rocksalt ZrN, -1.6% uniaxial strain along [001] / DFT (PBE) / lowest optical phonon at the zone centre (negative if imaginary): 470.8 cm⁻¹
Sc2YN3 [Immm] / SevenNet-0 (machine-learned potential) / formation energy: -1.85 eV/atom
tin bromide SnBr<sub>2</sub> [Pnma, No. 62], on the lattice of SnCl2 / DFT-LDA (remark: doubtful) / hole mass (harmonic mean over directions): 2.071 m_e
γ-TiCu [P4/nmm] / DFT (PBEsol) / volume: 13.8 Å³/atom [measured: volume 14.22 Å³/atom (diffraction)]